Calculated properties

Compound	Space group	Case	Theory	Mean atomic volume [A^3/atom]	observed
BiIO2Sr	Cmcm	-0.5% biaxial strain in the (010) plane	SevenNet-0 (machine-learned potential)	24.0	unstrained BiIO2Sr (Cmcm): volume 22.80 Å³/atom (diffraction)
CsCdBr3	P63/mmc	-	DFT-PBE	37.7	CsCdBr3 (P63mc): volume 34.87 Å³/atom (293 K, diffraction)
Ag2PdSn	Pm	-	DFT-PBE	18.3	-
LaAlS3	I-4m2	-	PET-OMat-S+D3(BJ) (machine-learned potential)	25.5	-
O6ReW	Cmmm	-	DFT-PBEsol	14.9	-
S4TaY	C2/c	-	SevenNet-l3i5 (machine-learned potential)	22.0	-
Ni4O7Si	P6_3	-	PBE+U	10.2	-
LiGe	Immm	-	DFT-PBE	20.5	LiGe (I41/a): volume 17.23 Å³/atom (293 K, diffraction)
SrHfO3	P4/mbm	-0.75% uniaxial strain along [110]	CHGNet 0.3.0+D3(BJ) (machine-learned potential)	13.6	-
N4TiV2W	Pmm2	-0.8% biaxial strain in the (001) plane	DFT-PBE	9.2	-
HfO7Sr3Ti	I4mm	+1.2% biaxial strain in the (001) plane	DFT (r2SCAN)	14.1	-
AgCrF6Li	P-31c	-	PBE+U	12.8	-